Calculated properties

LaRuCoB2 in I-4m2, neutral B vacancy (V_B), 25-atom cell, from the pure elements / PET-OMat-S (machine-learned potential) / defect formation energy 2.06 eV
hexagonal InGaO3 / DD-r2SCANH / computed widest DOS gap near the Fermi level EF 4.170 eV / computed energy separation between the highest filled and lowest empty states 4.170 eV; vs experiment: InGaO3 (β-Ga2O3 type, C2/m): band gap 3.3 eV (approximate)
rutile TiO2 in P42/mnm / AM05 / computed band-gap energy 1.85 eV; vs experiment: band gap 3.03 eV (rutile)
Ti3Se in Pm-3n / optB88-vdW / V/N 16.1 Å³/atom
MnAu2Al in P4/mmm, neutral Mn antisite on the Al site (Mn_Al), 32-atom cell / DFT-PBEsol (remark: not the ground state) / N(E) within ~0.4 eV of EF 0.597 states/eV per atom / spin polarisation in the vicinity of the Fermi level -42.97 % / cell spin magnetic moment 33.66 μ_B / largest atomic spin magnetic moment 3.875 μ_B
MgSn2O3 in Pmmn, 2D sheet, 2 layers / r2SCAN+D3(BJ) / computed min. direct gap 2.226 eV
V3Au2 in I4/mmm, (110) surface, 6.5 Å film / DFT-HSE06 (remark: doubtful: it includes the strain energy of another functional's geometry) / surface energy σ 1.81 J m-2
HfTi2SiC4 in P3m1, (11-20) surface plane, 8.4 Å film / r2SCAN+rVV10 (remark: doubtful: it includes the strain energy of another functional's geometry) / surface energy σ 2.13 J m-2
Te2SeO7 in Pmn21 / r2SCAN+D3(BJ) / formation energy from the elements -0.92 eV per atom
Sc4Ru2ZnGa in R-3m, (11-20) surface, 6.9 Å film / DFT-PBEsol / N(E) within ~0.2 eV of EF 0.761 states/eV per atom
Co in P6/mmm, (0001) surface plane, 4.0 Å film / PBEsol+SOC / surface energy σ 3.08 J m-2; vs experiment: Co (phase not stated): mean surface energy 1.95 J/m² (at melting point)
ordered Hg0.25Zn0.75S0.5Te0.5 in Cm / DFT-PBEsol / V/N 24.9 Å³/atom
Y5Si3 in I4/mcm, neutral N interstitial defect (N_i), 32-atom cell / r2SCAN+D3(BJ) / N(E) within ~0.4 eV of EF 0.885 states/eV per atom
PdAuCu3 in C2/c, (001) surface plane, 6.5 Å film / DFT-r2SCAN / N(E) within ~0.2 eV of EF 0.301 states/eV per atom
VW3N4 in Pmm2, neutral N vacancy (Vac_N) (next to 2 V and 4 W), 32-atom cell / DFT-r2SCAN / N(E) within ~0.4 eV of EF 0.417 states/eV per atom
Ti2VAu in P4_2/mmc, Zr-for-Ti substitution (Zr_Ti), 1 in 16 / DFT-r2SCAN / N(E) within ~0.4 eV of EF 0.964 states/eV per atom